[DFT (LDA)] B5P3Sb2 (R3m) (remark: doubtful: it includes the strain energy of another functional's geometry): heat of formation = 0.0 eV atom⁻¹
[WC] AgTaW2 (Cmm2): calculated energy band gap = 0.0 eV
[PET-OMat-S (machine-learned potential)] cubic perovskite RbPbCl3, at 2 GPa: volume per atom = 34 Å3/atom
[MACE-MPA-0 (machine-learned potential)] SrCaRu2O6 (Amm2): shear modulus (VRH average) = 67.12 GPa, modulus of elasticity (Hill average) = 175.3 GPa
[DFT (LDA)] CsCl-type YZn: bulk modulus B0 = 72 GPa; vs experimental value: bulk modulus = 64.2 GPa (single crystal, from single-crystal elastic constants)
[HSE03] CdMnTe2 (P3m1), on the lattice of CdZnTe2: net spin moment = 1.2 μ_B/atom
[PBEsol+D3(BJ)] CuPt-ordered InAlP2, -1.5% biaxial strain parallel to (0001): strain energy Es = 5.502 meV/atom, ⟨σ∥⟩ (tension positive) = -2.568 GPa
[DFT-r2SCAN] TaNbV2O10 (Pm), -1.2% biaxial strain parallel to (100): lattice constant a = 4.024 Å, lattice parameter b = 3.669 Å, c-axis lattice parameter = 12.20 Å, mass density = 4.940 g/cm³, mean nearest-neighbour (NN) spacing = 1.758 Å, distance from V to its farthest first-shell neighbor = 2.037 Å
[SevenNet-0 (machine-learned potential)] PbGe7 (P3m1): lowest ω_opt(Γ) (< 0 if imaginary) = 22.95 cm⁻¹
[revPBE+D3(BJ)] Sn2GeSiO8 (P2/m), +4.5% (001) biaxial strain, out-of-plane dimension fixed (remark: doubtful: the gap is so narrow that the bands may be inverted): CBM effective mass = 0.21 mₑ
[DFT-PBEsol] Ag2CuSn (Pmm2): DOS near EF (about ±0.2 eV) = 0.260 states/eV per atom
[DFT-PBE] matlockite-type SrFCl (P4/nmm), +2.4% biaxial strain in the (001) plane: volume per atom = 21 Å3/atom; vs experimental value: unstrained SrFCl (P4/nmm): volume = 19.74 Å³/atom (diffraction)